Simulation summary

Within DFT-PBEsol, VFe (#74) is found to have a density of states within about 0.2 eV of the Fermi energy of 1.165 states/eV per atom, a mean Fermi velocity ⟨v_F⟩ of 2.478 10⁵ m/s, a spin polarisation in the vicinity of the Fermi level of 26.82 %, a G_VRH of 84.38 GPa, an E_Hill of 220.9 GPa and a largest atomic spin magnetic moment of 0.986 μB. Experimentally, VFe (CsCl type, ordered, Pm-3m) has an ordered moment of 1.14 μB (for Fe, approximate, derived from sublattice moments of 80% ordered sample). Experimentally, VFe (Pm-3m) has a shear modulus of 65.6 GPa (ultrasonic pulse-echo).
Li6UO6 (#166) (uniaxial strain ε = +3% along [1-100]) was studied in BEEF-vdW, where its elastic strain energy equals 3.602 meV atom⁻¹ and its axial stress under uniaxial loading (tensile positive) equals 3.203 GPa.